Simulation summary

Task: estimate the MACE-MPA-0 (machine-learned potential) result for Ge6SiC (No. 160) (+0.5% strain applied along the [0001] axis).
Answer: E(ε) − E(0) 0.177 meV/atom and σ (uniaxial, tension positive) 0.557 GPa

Task: estimate the GGA-PBEsol result for YRh2NiB (yttrium rhodium nickel boride) (No. 123) (+2% strain applied along the [100] axis) (remark: without LO-TO splitting).
Answer: ω_max(Γ) 563 1/cm

Q: What does HSE give for Mg2MoO5 (Cmcm)?
A: The computed VBM–CBM gap is 3.24 eV.

Q: What does revTPSS give for Sr2BN2Cl (No. 166)?
A: The cell volume per atom is 20.9 Å3/atom.
Experiment gives Sr2BN2Cl (Pnma) a volume of 19.87 Å³/atom (diffraction).

Q: What does HISS give for Ta3RuVN5 (tantalum ruthenium vanadium nitride) (No. 156)?
A: The computed VBM–CBM gap is 0.00 eV.

Task: estimate the HISS result for IrRh2Te3S6 (No. 12).
Answer: cell volume per atom 20.8 Å3/atom

Task: estimate the GGA-PBEsol result for YCoF6 (yttrium cobalt fluoride) (No. 148).
Answer: electronic DOS in a window of about ±0.2 eV centered on the Fermi energy 0.874 states/eV per atom, spin polarization near E_F -100 %, polycrystalline shear modulus in the Voigt-Reuss-Hill approximation 16.11 GPa, VRH-averaged elastic modulus E 26.94 GPa, elastic stiffness coefficient c11 29.42 GPa and elastic stiffness coefficient c12 -21.19 GPa

Q: What does HSE give for ZrZnCuIn intermetallic (No. 216)?
A: The softest optical mode frequency at q = 0 (negative if unstable) is 129.4 1/cm.

Task: estimate the r²SCAN result for Fe3PbGe2 (iron lead germanide) (No. 187).
Answer: electronic DOS in a window of about ±0.2 eV centered on the Fermi energy 0.460 states/eV per atom, spin polarization near E_F -4.54 % and largest atomic spin magnetic moment 2.632 Bohr magnetons

Task: estimate the r²SCAN result for Sr2OBrI (No. 12) (remark: without LO-TO splitting).
Answer: ω_max(Γ) 459 1/cm

Q: What does GGA-PBEsol give for CdYAl4 intermetallic (No. 71)?
A: The aggregate compressional wave velocity V_P is 5.370 km/s, the polycrystalline transverse sound velocity is 2.989 km/s and the Debye temperature (elastic) is 368.5 K.

Task: estimate the GGA-PBEsol result for GeSn (Pmma) (remark: without LO-TO splitting).
Answer: ω_max(Γ) 231 1/cm